DFT results

K2AgPdCl6 (P4/mnc, No. 128)
functional: HSEsol
volume: 24 Å³/atom

AgIn2S3Cl (R-3m)
functional: r²SCAN+rVV10
volume: 23 Å³/atom

La4Co4O11 (Pm)
functional: DFT (r2SCAN)
volume: 12 Å³/atom

LiPt3O4 (P-43n, No. 218), non-spin-polarized
functional: DFT (r2SCAN)
volume: 11 Å³/atom

Fe5F14 (Cmmm)
functional: r²SCAN+U
volume: 16 Å³/atom

HfBr3 (P6_3/mcm, No. 193)
functional: r²SCAN+rVV10
volume: 30 Å³/atom

NbTeSe (C2/m)
functional: r²SCAN+D4
volume: 25 Å³/atom

NiPt4Ga3 (Pbam, No. 55)
functional: DFT (PBE)
volume: 15 Å³/atom

Li2BeSiO4 (I-42m, No. 121)
functional: DFT (r2SCAN)
volume: 9 Å³/atom
experimental value: Li2BeSiO4 (Pc): volume = 8.88 Å³/atom (diffraction)

BaMn2N2 (I-4m2, No. 119)
functional: DFT (r2SCAN)
volume: 15 Å³/atom

Tl4BaSCl4 (I4/m, No. 87)
functional: DFT (r2SCAN)
volume: 34 Å³/atom

TlScP2S7 (C2, No. 5)
functional: r²SCAN+rVV10
volume: 24 Å³/atom

Sr2Ni3Te2O12 (C2)
functional: r²SCAN+U
volume: 13 Å³/atom

Ba2ZrTiN4 (P4/nmm, No. 129)
functional: DFT (r2SCAN)
volume: 17 Å³/atom

Tl4BaSnTe4 (R-3m, No. 166)
functional: r²SCAN+rVV10
volume: 37 Å³/atom

Re4Ir5Zn (P-6m2)
functional: DFT (PBE)
volume: 15 Å³/atom

Be3B11C2 (Cm, No. 8)
functional: DFT (r2SCAN)
volume: 7 Å³/atom

Li2Pt(OH)6 (C2, No. 5)
functional: r²SCAN+rVV10
volume: 7 Å³/atom

AcZn2Si2 (I4/mmm, No. 139)
functional: r²SCAN+rVV10
volume: 20 Å³/atom

AgPS3 (C2/m, No. 12)
functional: r²SCANh
volume: 22 Å³/atom
experimental value: volume = 21.13 Å³/atom (diffraction)

Na3Mn8As3Te5 (Pmm2, No. 25)
functional: r²SCAN+rVV10
volume: 25 Å³/atom

LiCoGe (P63/mmc), no spin
functional: DFT (r2SCAN)
volume: 12 Å³/atom

Ba2CoMnO4 (P-1, No. 2)
functional: r²SCAN+U
volume: 17 Å³/atom

TlScO2 (R-3m)
functional: DFT (r2SCAN)
volume: 15 Å³/atom